formula & space group & system & method & result & expt. \\
\hline
monoclinic AuInSiSe4 & C2/c & - & HSE06 hybrid DFT & calculated Eg (direct) 2.19 eV & - \\
tetragonal Li2SO4 & I-42m & - & r²SCANh & calculated Eg (direct) 8.53 eV; D_calc 2.49 g cm⁻³; decomposition energy (negative if stable) 88 meV atom⁻¹ & Li2SO4 (P21/c): density = 2221 kg/m³ \\
monoclinic RhGeTe & P21/c & - & HSE06 hybrid DFT & calculated Eg (direct) 1.01 eV & - \\
tetragonal Cu2MgO2 & P41212 & - & HSE06 hybrid DFT & calculated Eg (direct) 2.28 eV & - \\
monoclinic Ca(OH)2 & C2/c & - & HSE06 hybrid DFT & calculated Eg (direct) 6.20 eV; D_calc 2.50 g cm⁻³; decomposition energy (negative if stable) 36 meV atom⁻¹ & Ca(OH)2 (P-3m1): density = 2.2 g/cm³ (relative density) \\
monoclinic BaV2O6 & C2/m & - & HSE06 hybrid DFT & calculated Eg (direct) 4.01 eV & - \\
triclinic LiV2F7 & P-1 & - & r²SCAN+rVV10 & calculated Eg (direct) 1.55 eV & - \\
orthorhombic Na2ZnAlF7 & Imma & - & HSE06 hybrid DFT & calculated Eg (direct) 7.37 eV & - \\
ThOS & P4/nmm & - & HSE06 hybrid DFT & calculated Eg (direct) 2.05 eV & band gap = 2.22 eV (single crystal, single-crystal optical absorption) \\
triclinic TlAs4O6F & P1 & - & rev-vdW-DF2 & calculated Eg (direct) 2.71 eV & - \\
monoclinic Hf5Sn2Te2Se10 & Pm & spin-unpolarized & r²SCAN+rVV10 & calculated Eg (direct) 0.75 eV & - \\
orthorhombic RbKGa2H4 & Amm2 & - & r2SCAN meta-GGA & calculated Eg (direct) 1.36 eV & - \\
monoclinic Li3AlSe3 & Cm & - & HSE06 hybrid DFT & calculated Eg (direct) 3.28 eV; D_calc 3.15 g cm⁻³; decomposition energy (negative if stable) 37 meV atom⁻¹ & - \\
orthorhombic RbMnFeS3 & Pnna & - & r2SCAN meta-GGA & calculated Eg (direct) 0.95 eV & - \\
Cu2(PO4)Cl & P21/c & - & r2SCAN meta-GGA & calculated Eg (direct) 0.90 eV & - \\
trigonal As3SeCl & P31m & - & HSE06 hybrid DFT & calculated Eg (direct) 1.60 eV & - \\